[HSE06 hybrid DFT] α-dimagnesium tricarbide, point defect O(C) (5-fold site), O doping level: 8.33%: unit-cell edge length a = 5.384 angstrom, cell length b = 6.397 angstrom, c = 3.676 angstrom, mean separation between the doped site and its nearest neighbour (NN) = 1.955 angstrom, change in average atomic volume = 1.066 %
[BEEF-vdW] LaYIrGa in Amm2 (remark: doubtful: it includes the strain energy of another functional's geometry): formation energy per atom = -0.68 eV/atom
[HSE06 hybrid DFT] Pd₅Ag (0 1 0) in Cmmm, orthorhombic, 5.9 Å thick: calculated VBM–CBM gap = 0.00 eV
[r2SCAN+D4] Ga₃AlP₃Sb in Amm2, orthorhombic, point defect Al(P)⁰ (next to 4 Ga), 32-atom supercell, referenced to the pure elements: formation energy E_f = 2.52 eV
[HISS] In₇Te₁₀ in R32, rhombohedral, point defect Ni(In) (site 1 of 3), 1/14 substitution (remark: doubtful: the run may have ended in a false, metastable or unconverged electronic or spin state): calculated largest gap near E_F = 0.565 eV, total spin moment per cell = 3 μB, maximum atom-resolved spin moment = 1.486 μB
[DFT (PBEsol)] GaAlN₂ in P4/nmm, tetragonal, point defect Hᵢ⁰, cell size N_atoms = 32: calculated largest gap near E_F = 1.699 eV, calculated ε(lowest unoccupied) − ε(highest occupied) = 0.000 eV
[DFT-LDA] CuH₃NCl in I2₁3, cubic, point defect V(H)⁰, 48-atom supercell, referenced to the pure elements (remark: doubtful: it includes the strain energy of another functional's geometry): formation energy E_f = 1.90 eV
[r2SCAN+D3(BJ)] MoWS₂Se₂ in P2/m, monoclinic: formation energy per atom = -0.85 eV/atom
[BEEF-vdW] YbCeSe₃ in Cmcm, orthorhombic (remark: doubtful: it includes the strain energy of another functional's geometry): formation energy per atom = -1.72 eV/atom
[DFT (PBEsol)] NbPtS₂Te₂, 2D sheet (remark: doubtful): vacuum work function = 4.48 eV
[r2SCAN+rVV10] Sc₆CoAg₂ in Amm2, orthorhombic, point defect Zr(Sc) (site 2 of 4), 1/18 substitution: density of states within about 0.4 eV of the Fermi energy = 1.269 states/eV per atom
[SCAN+rVV10] ScMnFeCoC in Pmmm, orthorhombic: density of states within about 0.4 eV of the Fermi energy = 0.547 states/eV per atom, electron spin polarization in an energy window around E_F = -33.00 %, maximum atom-resolved spin moment = 2.176 μB
[r2SCAN meta-GGA] WRu3CoSi5 in P4mm: unit-cell edge length a = 2.911 angstrom, c = 14.52 angstrom
[r2SCAN meta-GGA] Nb₅Ge₃ in Fmmm, orthorhombic: density of states within about 0.4 eV of the Fermi energy = 0.406 states/eV per atom
[DFT (PBEsol)] HgGe₂S₂ (112̄0) in R3̄m, rhombohedral, 7.1 Å thick: γ_surf = 0.31 J m⁻²
[SevenNet-l3i5 (machine-learned potential)] PbCdSn₂Se₄ in Pmmm, orthorhombic, point defect Cd(Sn)⁰, 32-atom supercell, referenced to the pure elements: formation energy E_f = -0.10 eV
[EV93] SrBi₂O₆ (101̄1) in P6₃/mcm, hexagonal, 6.6 Å thick: IP = 6.26 eV
[HSE06+D3(BJ)] Ga8TeSe6S in P3m1, neutral Ga vacancy (site 6 of 8), 48-atom cell: calculated largest gap near E_F = 0.663 eV, calculated ε(lowest unoccupied) − ε(highest occupied) = 0.000 eV
[DFT (PBEsol)] NaSnF2Cl in P21/m: lowest ω_opt(Γ) (< 0 if imaginary) = 42.92 cm-1
[DFT (PBEsol)] BaMoO4 in P21/m, (001) surface, 7.5 Å film: γ_surf = 0.26 J m⁻²
[DFT-LDA] SnGe5 in Cm, In substituting for Sn, 1 in 6 (remark: doubtful: it includes the strain energy of another functional's geometry): substitution energy = 0.30 eV
[HSE06 hybrid DFT] tetragonal scheelite bismuth vanadium tetraoxide: cell volume per atom = 12.7 Å³/atom; vs expt.: BiVO4 (Pbcn): volume 13.46 Å³/atom (diffraction)
[r2SCAN meta-GGA] Hf3ZrTi2N6 in P4/mmm, neutral N vacancy (next to 2 Hf and 4 Ti), 48-atom cell: average displacement of first-nearest-neighbor atoms away from the defect site = 0.081 angstrom, maximum host-atom displacement Δr_max = 0.102 angstrom
[MACE-MPA-0 (machine-learned potential)] L10 VPt: cell volume per atom = 14.3 Å³/atom; vs expt.: volume 14.08 Å³/atom (diffraction)
[mBEEF] PdNi₅Te₄Se₄ in Imm2, orthorhombic (remark: doubtful: it includes the strain energy of another functional's geometry): formation energy per atom = -0.27 eV/atom
[PBEsol+D3(BJ)] Au4SiGeO6 in P1: calculated VBM–CBM gap = 0.75 eV
[AM05] VNbO4 in C2/m, (001) surface, 6.2 Å film (remark: doubtful: it includes the strain energy of another functional's geometry): γ_surf = 0.79 J m⁻²
[DFT (PBEsol)] CuSbTe in Pnma, (010) surface, 8.6 Å film: calculated VBM–CBM gap = 0.00 eV
[vdW-DF2] Cu2ZnSnS4 in I-4, Si substituting for S, 1 in 16 (remark: doubtful: it includes the strain energy of another functional's geometry): substitution energy = 2.26 eV
[HSE06 hybrid DFT] CdTiTeO₆ in P312, trigonal: calculated VBM–CBM gap = 3.88 eV
[PET-MAD-S 1.6 (machine-learned potential)] TiV₂ in Fd3̄m, cubic, point defect Vac(Ti)⁰, supercell size: 24 atoms, chemical potential limit: Ti-rich: formation energy E_f = 4.03 eV
[HSE06 hybrid DFT] K₂TiRuO₆ in Fm3̄m, cubic: density of states within about 0.4 eV of the Fermi energy = 0.358 states/eV per atom